{"formula": "C23H6F10O2S2", "sg": "P-1, No. 2", "case": "at 1 GPa", "xc": "rVV10", "cell length a [angstrom]": 8.513, "lattice parameter b [angstrom]": 9.364, "lattice parameter c [angstrom]": 12.70, "crystallographic density D_x [g/cc]": 2.050, "average nearest-neighbor distance [angstrom]": 1.323, "minimum distance from F to its nearest neighbors [angstrom]": 1.352, "experiment": "C23H6F10O2S2 (P-1): a = 8.852, b = 9.699, c = 13.129 Å (293 K, X-ray diffraction, on the paper's own axes)"}
{"formula": "Ga2Al4N3As3", "sg": "Cm, No. 8", "case": "+2% uniaxial strain along [010]", "xc": "r²SCAN", "volume per atom [Å3/atom]": 16.1}
{"formula": "Zr4CrN5", "sg": "R-3m, No. 166", "xc": "SOGGA", "remark": "doubtful: it includes the strain energy of another functional's geometry", "heat of formation [eV atom⁻¹]": -1.65}
{"formula": "WPt7", "sg": "Fm-3m", "xc": "r²SCAN", "volume per atom [Å3/atom]": 15.3}
{"formula": "K3Rb2AuO2Te", "sg": "P-4m2, No. 115", "xc": "HSE06", "m_e* [m_e]": 0.90}
{"formula": "LiCo2Si", "sg": "Fm-3m, No. 225", "xc": "LDA", "heat of formation [eV atom⁻¹]": -0.50}
{"formula": "Ag7Ni2", "sg": "I4/mmm, No. 139", "case": "started as Immm", "xc": "r²SCAN", "heat of formation [eV atom⁻¹]": 0.08}
{"formula": "Ir2GeB2", "sg": "I4/mmm, No. 139", "xc": "HSE06", "remark": "doubtful: it includes the strain energy of another functional's geometry", "heat of formation [eV atom⁻¹]": -0.19}
{"formula": "CsAgS3", "sg": "C2/c", "case": "+2% biaxial strain in the (001) plane, other dimensions held", "xc": "GW (G0W0@PBEsol)", "calculated smallest direct gap [eV]": 3.051}
{"formula": "1T-PtS2", "xc": "rev-vdW-DF2", "calculated energy band gap [eV]": 0.21, "experiment": "band gap 0.95 eV"}
{"formula": "NiRhAl4", "sg": "P3m1, No. 156", "xc": "SCAN", "remark": "doubtful: it includes the strain energy of another functional's geometry", "heat of formation [eV atom⁻¹]": -0.47}
{"formula": "Cs3RhClF5", "sg": "Cm, No. 8", "case": "on the lattice of Rb3RhClF5", "xc": "HSE06", "calculated energy band gap [eV]": 4.21}
{"formula": "Ti2MoRh", "sg": "Pm-3m", "xc": "MACE-MPA-0 (machine-learned potential)", "arithmetic mean of the Voigt and Reuss shear moduli [GPa]": 65.34, "Hill Young's modulus E_H [GPa]": 175.1, "maximum zone-centre phonon frequency ω_max of the modelled cell [cm-1]": 285.2, "ΔE vs. Fm-3m order [meV atom⁻¹]": 2.220, "ν_VRH": 0.340, "longitudinal sound velocity v_l (polycrystalline) [km s⁻¹]": 5.791}
{"formula": "Mn6ZnSnN2", "sg": "P4/mmm, No. 123", "case": "+3% uniaxial strain along [100], other dimensions held", "xc": "r²SCAN", "mean density of states in a window of roughly ±0.2 eV centred on E_F [states/eV per atom]": 0.534, "spin polarization near the Fermi level [%]": -45.88, "largest atomic spin magnetic moment [μB]": 3.612, "elastic strain energy [meV atom⁻¹]": 6.859, "uniaxial normal stress (compression negative) [GPa]": 5.418}
{"formula": "WAg", "sg": "Pm-3m, No. 221", "case": "at 12 GPa", "xc": "LDA", "calculated energy band gap [eV]": 0.00}
{"formula": "MnNbO3", "sg": "R-3c, No. 167", "case": "spins alternating (0001) planes", "xc": "r²SCAN", "volume per atom [Å3/atom]": 11.6}
{"formula": "K2Cr2B2O7", "sg": "P1", "xc": "PBE+U", "heat of formation [eV atom⁻¹]": -2.35}
{"formula": "C4H6N4O3S2", "sg": "P-1", "xc": "r2SCAN+D4", "remark": "doubtful", "m_h* (harmonic average over directions) [m_e]": 6.125}
{"formula": "PAt3", "sg": "R-3", "case": "+1.5% biaxial strain in the (0001) plane", "xc": "PET-MAD-S 1.6+D3(BJ) (machine-learned potential)", "remark": "doubtful: it relaxed to a cell whose proportions differ from the given one's by over 8%", "volume per atom [Å3/atom]": 43.3}
{"formula": "B1 CrC", "case": "-3% biaxial strain in the (001) plane", "xc": "PBEsol", "mean density of states in a window of roughly ±0.2 eV centred on E_F [states/eV per atom]": 0.983, "average band velocity magnitude at E_F [10⁵ m/s]": 3.292, "largest atomic spin magnetic moment [μB]": 0.000, "elastic strain energy [meV atom⁻¹]": 35.22, "direction-averaged in-plane stress σ_ip (positive for tension) [GPa]": -25.95}
{"formula": "trirutile CuTa2O6", "case": "-4.5% uniaxial strain along [110], other dimensions held", "xc": "r²SCAN", "largest atomic spin magnetic moment [μB]": 0.731, "elastic strain energy [meV atom⁻¹]": 19.86, "uniaxial normal stress (compression negative) [GPa]": -15.19}
{"formula": "Ni8Cd", "sg": "I4/mmm, No. 139", "xc": "HISS", "remark": "doubtful: the cell isn't fully relaxed", "mean density of states in a window of roughly ±0.2 eV centred on E_F [states/eV per atom]": 0.240, "spin polarization near the Fermi level [%]": -10.13, "largest atomic spin magnetic moment [μB]": 1.012}
{"formula": "LiLa2FeO6", "sg": "R-3, No. 148", "xc": "MVS", "remark": "not the ground state", "largest atomic spin magnetic moment [μB]": 2.698}
{"formula": "triclinic Mg2V2O7", "case": "+3% biaxial strain in the (001) plane", "xc": "r²SCAN", "remark": "doubtful", "m_e* [m_e]": 5.77}